r²SCAN+SOC predicts that holes in CaZn(CO3)2 [R-3] has a (S²σ/τ)_max at T = 300 K of 24 ×10¹⁰ W/(m K² s), a (S²σ/τ)_max at T = 600 K of 38 ×10¹⁰ W/(m K² s) and a (S²σ/τ)_max at T = 900 K of 44 ×10¹⁰ W/(m K² s). r2SCAN predicts that Ca<sub>3</sub>O<sub>5</sub>Si [P6<sub>3</sub>mc] (at T = 600 K) has an upper cut-off frequency enclosing 50% of the integrated spectral thermal conductivity κ(ω) of 89 cm-1 and an upper cut-off frequency enclosing 90% of the integrated spectral thermal conductivity κ(ω) of 335 cm-1. r2SCAN gives SnO<sub>2</sub> (tin oxide) [Pbcn] (at T = 300 K) a median heat-carrier MFP of 110 nm, a median velocity of the phonons responsible for heat conduction of 3.2 km s⁻¹ and a median relaxation time of heat-carrying phonons of 29 ps. r²SCAN+rVV10 predicts that anti-Ruddlesden-Popper OSb<sub>2</sub>Sr<sub>4</sub> [I4/mmm] (remark: has imaginary modes) has a largest imaginary phonon frequency of -34 cm-1, a phonon cutoff frequency of 405 cm-1 and a frequency of the uppermost LO branch as q → 0 of 348 cm-1. r2SCAN predicts that Chevrel-phase Mo<sub>3</sub>S<sub>4</sub> has an average volume per atom of 19.3 Å3/atom. Experiment gives it a volume of 18.99 Å³/atom (diffraction). r²SCAN+U and HSE06 gives ZnCo<sub>3</sub>F<sub>8</sub> (zinc cobalt fluoride) [C222] a maximum polar LO phonon wavenumber of 512 cm-1. r2SCAN predicts that Sr<sub>4</sub>Hf<sub>3</sub>SnO<sub>12</sub> (strontium hafnium tin oxide) [P-1] (remark: without LO-TO splitting) has a highest optical phonon frequency at Γ of 811 cm-1. r2SCAN predicts that chalcopyrite As<sub>2</sub>GeZn has a mass-specific isochoric heat capacity at 298 K of 0.323 J/(g K). r²SCAN+U and HSE06 predicts that Ca<sub>2</sub>CrVO<sub>7</sub> (calcium chromium vanadium oxide) [Cm] (remark: signs depend on the cell's orientation) has a piezoelectric coefficient d<sub>31</sub> of 0.9 pC/N, a piezoelectric coefficient d<sub>32</sub> of -1.0 pC/N, a piezoelectric coefficient d<sub>33</sub> of 0.0 pC/N and a piezoelectric coefficient d<sub>35</sub> of 0.4 pC/N. r²SCAN+U gives CoCrSbO6 [P42nm] (at 300 K) an upper cut-off frequency enclosing 50% of the integrated spectral thermal conductivity κ(ω) of 98 cm-1 and an upper cut-off frequency enclosing 90% of the integrated spectral thermal conductivity κ(ω) of 246 cm-1. r²SCAN+rVV10 and r²SCAN predicts that Ag<sub>2</sub>BaSSe<sub>3</sub>Sn [P1] (remark: signs depend on the cell's orientation) has a piezoelectric coefficient d<sub>11</sub> of 7.3 pC/N, a piezoelectric coefficient d<sub>12</sub> of -2.8 pC/N, a piezoelectric coefficient d<sub>13</sub> of -3.0 pC/N, a piezoelectric coefficient d<sub>14</sub> of 1.0 pC/N, a piezoelectric coefficient d<sub>15</sub> of -3.5 pC/N and a piezoelectric coefficient d<sub>16</sub> of 4.9 pC/N. r²SCAN+U gives CaNi<sub>2</sub>O<sub>4</sub> (calcium nickel oxide) [P2/c] (at T = 300 K) a 50% thermal conductivity accumulation frequency at 100 nm grain size of 93 cm-1 and a 90% thermal conductivity accumulation frequency at 100 nm grain size of 258 cm-1.